GaAl2N3 (P3m1), P3m1 order with 33% unlike pairs by PBEsol+D3 (remark: doubtful: it includes the strain energy of another functional's geometry) → energy measured from that of the P3m1 ordering with an unlike-pair fraction of 17% 0.254 meV per atom
3C-carborundum, at 4 GPa by SevenNet-l3i5 (machine-learned potential) → atomic volume 10.3 Å3/atom; vs lab value: SiC (F-43m) at ambient pressure: volume = 10.35 Å³/atom (diffraction)
MgPbZnS3 (P3m1) by LDA → hole effective mass (harmonic mean over directions) 0.368 mₑ
vanadyl molybdate (P4/n) by r2SCAN → largest atomic spin magnetic moment 0.933 μB; vs lab value: ordered moment = 0.41 μB (for V, 2 K, neutron powder diffraction)
NaTlCl3 (Fm-3m) by r2SCAN → D_calc 3.296 g cm⁻³, mean distance to the closest neighbouring atom 2.891 Å, cell length a 11.04 Å, average distance from the Na site to its 12 nearest neighbors 3.906 Å
TiRh3Al6 (Amm2), at 5 GPa by r2SCAN → D(E) averaged from about 0.2 eV below to about 0.2 eV above EF 0.522 states/eV per atom
MgCuO2 (P-6m2) by PBEsol → ΔEf -1.59 eV/atom
Ge2SiC (P-6m2) by r2SCAN+rVV10 (remark: doubtful) → D(E) averaged from about 0.2 eV below to about 0.2 eV above EF 0.151 states/eV per atom
TaNb2 (Fmmm) by PET-MAD-S 1.6 (machine-learned potential) → atomic volume 18.2 Å3/atom
CaLaScO4 (I4mm) by PBEsol → D_calc 4.746 g cm⁻³, mean distance to the closest neighbouring atom 2.022 Å, cell length a 4.153 Å, unit-cell parameter c 11.68 Å, average distance from the Ca site to its 5 nearest neighbors 2.149 Å
2H-silver gallate by LDA → D_calc 7.532 g cm⁻³, mean distance to the closest neighbouring atom 1.997 Å, cell length a 2.955 Å, unit-cell parameter c 12.22 Å, average distance from the Ag site to its 2 nearest neighbors 2.054 Å
Cd2SSe (Pmc2_1), Pmc21 order with 25% unlike pairs by PET-MAD-S 1.6 (machine-learned potential) → ΔEf -0.79 eV/atom
MgZnW2O8 (P2), +2.4% uniaxial strain along [001], other dimensions held by PBEsol (remark: doubtful) → hole effective mass (harmonic mean over directions) 2.259 mₑ
In5GaN6 (Cm), +0.8% uniaxial strain along [001] by LDA → longest N–neighbour distance in the first coordination sphere 2.167 Å, mean lateral strain ε_lat -0.264 %
Sr2ZrSnO6 (Fm-3m) by PBEsol → D_calc 5.811 g cm⁻³, mean distance to the closest neighbouring atom 2.212 Å, cell length a 8.193 Å, average distance from the Sr site to its 4 nearest neighbors 2.897 Å
MgMn2S4 (Fd-3m), -4.5% uniaxial strain along [110] by LDA → D_calc 3.813 g cm⁻³, mean distance to the closest neighbouring atom 2.297 Å, shortest bond length from Mg to its first coordination sphere 2.354 Å, longest Mg–neighbour distance in the first coordination sphere 2.362 Å, mean lateral strain ε_lat 1.631 %
RbSr2AsI2 (P-6m2) by PBEsol → bulk modulus B0 23 GPa
LiTi2MnF10 (Fdd2) by r2SCAN → largest atomic spin magnetic moment 4.610 μB
KCaWNbO6 (F-43m) by TPSS → D(E) averaged from about 0.2 eV below to about 0.2 eV above EF 0.239 states/eV per atom
Mo2O3S3 (C2/m) by PBEsol → computed bandgap energy 0.00 eV
ScIrSi3 (I4mm), +3% uniaxial strain along [110] by PBE → atomic volume 16.5 Å3/atom
Ta2MoIn (Fm-3m) by PBE → wavenumber of the lowest-lying optical phonon at the Brillouin zone centre (negative if imaginary) 69.02 cm^-1
ScAlN2 (P3m1), +2.4% uniaxial strain along [11-20] by vdW-DF2 → total energy per atom referenced to zero strain 4.022 meV per atom, uniaxial stress (tension positive) 3.991 GPa
Cu4NiF7 (F-43m) by PBE+U → cell length a 8.956 Å
RuNbO4 (I-4m2) by PBE → D(E) averaged from about 0.2 eV below to about 0.2 eV above EF 0.586 states/eV per atom, spin polarization near EF -50.33 %, largest atomic spin magnetic moment 0.429 μB, energy relative to the Cmmm phase 67.48 meV per atom
zinc blende aluminum monophosphide (F-43m), -1% biaxial strain in the (110) plane by PET-OMat-S (machine-learned potential) → atomic volume 20.6 Å3/atom
Sc2InN3 (I4/mmm) by GW (G0W0@PBE) → computed min. direct gap 1.579 eV
MgCo6Si4Ge2 (P3m1), +2% biaxial strain in the (0001) plane by r2SCAN → D(E) averaged from about 0.4 eV below to about 0.4 eV above EF 0.390 states/eV per atom, total energy per atom referenced to zero strain 12.89 meV per atom, mean in-plane normal stress in the tension-positive convention 7.643 GPa
tausonite (strontium titanium trioxide), +2% uniaxial strain along [001] by optB88-vdW → electron effective mass m* 0.59 mₑ; vs lab value: SrTiO3 (Pm-3m): electron mass = 1.8 mₑ (roughly, a density-of-states mass, at light doping, below 9 K, from the electronic specific heat, on Nb-doped single crystals)
Hf2WMo3N6 (P3m1), at 1.5 GPa by WC → D(E) averaged from about 0.4 eV below to about 0.4 eV above EF 0.398 states/eV per atom
Cu3Zn2 (R-3m) by PET-MAD-S 1.6 (machine-learned potential) → bulk modulus B0 110 GPa
MnFeSe2 (P-4m2) by rev-vdW-DF2 → cell length a 3.541 Å, unit-cell parameter c 5.775 Å, D_calc 6.162 g cm⁻³, mean distance to the closest neighbouring atom 2.375 Å, shortest bond length from Fe to its first coordination sphere 2.375 Å, longest Fe–neighbour distance in the first coordination sphere 2.504 Å